crystal & space group & theory & volume per atom [A^3/atom] & expt. \\
\hline
ZrTa5C6 & C2/m & DFT (r2SCAN) & 11 & - \\
N2S3O2 & C2/c & r²SCAN+rVV10 & 17 & - \\
AuGeTe & P-3m1 & r²SCAN+rVV10 & 25 & - \\
WIr2 & Cmcm & DFT (r2SCAN) & 15 & - \\
CeMgRh & P-62m & DFT (r2SCAN) & 22 & - \\
NaBi5Ta4O18 & Cm & r²SCAN+rVV10 & 13 & - \\
NaCu4Sb2 & R-3m & DFT (r2SCAN) & 19 & - \\
Fe2Co5Al & Pbam & DFT (r2SCAN) & 11 & - \\
Pr2WC2 & P42/mnm & DFT (r2SCAN) & 18 & - \\
Lu2OsIn & P4/mmm & r²SCAN+rVV10 & 21 & - \\
Fe5Ni3 & P4/mmm & DFT (r2SCAN) & 11 & - \\
TaB & Cmcm & DFT (r2SCAN) & 11 & volume 11.21 Å³/atom (diffraction) \\
UNbC2 & R-3m & DFT (r2SCAN) & 13 & - \\
YRh3As & I4mm & DFT (r2SCAN) & 17 & - \\
VW2O8 & C2/m & r²SCAN+rVV10 & 14 & - \\
Mn6Si2B & P-62m & DFT (r2SCAN) & 12 & - \\